Computed values

rhombohedral Sc₂GeI₂ (R3̄m) / r2SCAN+rVV10 / mean atomic volume: 28.2 Å³/atom
hexagonal CsSn₅ (P6/mmm) / DFT-PBEsol / mean atomic volume: 32.4 Å³/atom
gamma-Bi₂WO₆ / DFT-r2SCAN / mean atomic volume: 13.9 Å³/atom [experiment: volume = 13.55 Å³/atom (diffraction)]
orthorhombic MgPdAl (Pnma) / DFT-r2SCAN / mean atomic volume: 16.7 Å³/atom
monoclinic NiHf₂S₄ (Cm) / r2SCAN+rVV10 / mean atomic volume: 18.7 Å³/atom
monoclinic Ag₂HgI₄ (P2₁) / DFT-r2SCAN / mean atomic volume: 38.3 Å³/atom [experiment: Ag2HgI4 (I-4): volume = 36.01 Å³/atom (diffraction)]
Tl3BS3 (P21/m) / r2SCAN+rVV10 / mean atomic volume: 24.7 Å³/atom [experiment: volume = 24.98 Å³/atom (diffraction)]
tetragonal YNi₂Ge₂ (I4/mmm) / r2SCAN+rVV10 / mean atomic volume: 15.7 Å³/atom